Task: estimate the DFT-HSE06 result for the (010) surface of orthorhombic InScN<sub>2</sub> (Pmc2<sub>1</sub>) (slab thickness = 18.3 Å).
Answer: calculated E<sub>g</sub>^dir 2.726 eV

Q: What does DFT-PBEsol give for the (110) surface of monoclinic AgLa<sub>2</sub>P<sub>2</sub>O (C2/m) (slab thickness = 8.0 Å)?
A: The calculated E<sub>g</sub>^dir is 0.760 eV.

Task: estimate the HSE12s result for the (100) surface of tetragonal AlGa<sub>2</sub>In<sub>2</sub>Sb<sub>5</sub> (I-4m2) (slab thickness = 4.4 Å).
Answer: calculated E<sub>g</sub>^dir 1.414 eV

Task: estimate the DFT-HSE06 result for the (110) surface of NaAgC2 (P4/mmm) (13.1 Å film).
Answer: calculated E<sub>g</sub>^dir 3.003 eV

Q: What does DFT-HSE06 give for the (100) surface of tetragonal In<sub>2</sub>CuAsTe<sub>2</sub> (I-4m2) (slab thickness = 8.7 Å)?
A: The calculated E<sub>g</sub>^dir is 0.828 eV.

Task: estimate the DFT-PBEsol result for the (110) surface of tetragonal Bi<sub>2</sub>Ni<sub>2</sub>ZrMg (I-42d) (slab thickness = 4.4 Å).
Answer: calculated E<sub>g</sub>^dir 0.276 eV

Q: What does DFT-HSE06 give for the (110) surface of RbScO2 (I-42d) (10.5 Å film)?
A: The calculated E<sub>g</sub>^dir is 3.946 eV.

Task: estimate the HISS+SOC result for the (110) surface of orthorhombic titanium(II) telluride (Pnma) (slab thickness = 9.7 Å) (remark: doubtful).
Answer: calculated E<sub>g</sub>^dir 0.521 eV

Q: What does DFT-HSE06 give for tetragonal ScYN<sub>2</sub> (I4<sub>1</sub>/amd)?
A: The calculated E<sub>g</sub>^dir is 0.997 eV and the m<sub>h</sub>* (harmonic average over directions) is 0.355 m_e.

Q: What does HSE06+D3 give for a nanosheet of monoclinic silicon ditelluride (P2<sub>1</sub>/c) (1 ML)?
A: The calculated E<sub>g</sub>^dir is 2.239 eV.

Task: estimate the DFT-HSE06 result for InSbO3 (R3m).
Answer: calculated E<sub>g</sub>^dir 4.922 eV

Task: estimate the DFT-r2SCAN result for the (100) surface of tetragonal SnCs<sub>2</sub>Cl<sub>2</sub>At<sub>2</sub> (I4/mmm) (slab thickness = 8.3 Å).
Answer: calculated E<sub>g</sub>^dir 2.103 eV

In the lab, bulk Ba2ThS6 (P42/nmc) shows a band gap of 2.46 eV (optical measurement).
Task: estimate the DFT-HSE06 result for the (100) surface of tetragonal Ba<sub>2</sub>ThS<sub>6</sub> (P4<sub>2</sub>/nmc, no. 137) (5.5 Å thick layer).
Answer: calculated E<sub>g</sub>^dir 3.059 eV

Task: estimate the DFT-HSE06 result for orthorhombic GaIn<sub>2</sub>P<sub>2</sub>Sb (Imm2).
Answer: calculated E<sub>g</sub>^dir 1.040 eV

Q: What does r2SCAN+D3(BJ) give for the (11-20) surface of Rb2K2CdP2 (R-3m) (5.8 Å film)?
A: The calculated E<sub>g</sub>^dir is 0.714 eV.

Task: estimate the r2SCAN+D3(BJ)-ATM result for the (11-20) surface of rhombohedral AuLiH<sub>2</sub> (R-3m) (slab thickness = 11.0 Å) (remark: doubtful: the k-points may have missed a band edge, or a crossing of bands).
Answer: calculated E<sub>g</sub>^dir 1.485 eV

Q: What does DFT-HSE06 give for the (001) surface of monoclinic RbSbO<sub>2</sub> (C2/c) (slab thickness = 9.3 Å)?
A: The calculated E<sub>g</sub>^dir is 3.393 eV.

Task: estimate the HISS result for a nanosheet of rhombohedral zirconium disulphide (R-3m) (3 monolayers).
Answer: calculated E<sub>g</sub>^dir 3.058 eV

Q: What does DFT (LDA) give for rhombohedral MgCaP<sub>2</sub>Se<sub>6</sub> (R3)?
A: The calculated E<sub>g</sub>^dir is 2.061 eV.

Task: estimate the r2SCAN+D3(BJ) result for monoclinic MoWS<sub>3</sub>Se (P2/m).
Answer: calculated E<sub>g</sub>^dir 1.516 eV

Q: What does revTPSS give for the (11-20) surface of rhombohedral MgHgTe<sub>2</sub> (R3m) (slab thickness = 9.2 Å)?
A: The calculated E<sub>g</sub>^dir is 1.468 eV.

Task: estimate the DFT-HSE06 result for the (110) surface of tetragonal PtTiO<sub>4</sub> (I4<sub>1</sub>md) (slab thickness = 13.8 Å).
Answer: calculated E<sub>g</sub>^dir 1.921 eV

Task: estimate the DFT-HSE06 result for the (10-10) surface of trigonal Zn<sub>6</sub>Se<sub>5</sub>Te (P31m) (slab thickness = 12.1 Å).
Answer: calculated E<sub>g</sub>^dir 2.796 eV

Task: estimate the DFT-r2SCAN result for the (010) surface of orthorhombic AlYN<sub>2</sub> (Pna2<sub>1</sub>) (slab thickness = 7.0 Å).
Answer: calculated E<sub>g</sub>^dir 2.429 eV

Task: estimate the HISS result for the (100) surface of tetragonal Sr<sub>5</sub>SSe<sub>4</sub> (I4/mmm) (slab thickness = 6.5 Å).
Answer: calculated E<sub>g</sub>^dir 2.135 eV

Task: estimate the r2SCAN+D3(BJ) result for the (11-20) surface of AlBAs2 (R3m) (9.2 Å film).
Answer: calculated E<sub>g</sub>^dir 1.088 eV

Q: What does DFT-PBEsol give for monoclinic Al<sub>2</sub>GaP<sub>2</sub>Sb (Cm)?
A: The calculated E<sub>g</sub>^dir is 0.724 eV.

Q: What does DFT-PBEsol give for the (100) surface of NaZnAsO4 (I-4) (12.8 Å film)?
A: The calculated E<sub>g</sub>^dir is 2.557 eV.

Q: What does DFT-HSE06 give for the (11-20) surface of B5P2AsSb2 (R3m) (3.4 Å film)?
A: The calculated E<sub>g</sub>^dir is 2.071 eV.

Task: estimate the DFT-HSE06 result for the (010) surface of monoclinic KRbSe<sub>5</sub> (Cm) (slab thickness = 8.4 Å).
Answer: calculated E<sub>g</sub>^dir 1.789 eV

Task: estimate the DFT-PBEsol result for monoclinic Hg<sub>2</sub>SnCs<sub>2</sub>Te<sub>4</sub> (C2/m).
Answer: calculated E<sub>g</sub>^dir 0.681 eV

Q: What does DFT (LDA) give for the (010) surface of monoclinic Zn<sub>3</sub>MgSeTe<sub>3</sub> (Cm) (slab thickness = 10.7 Å)?
A: The calculated E<sub>g</sub>^dir is 1.708 eV.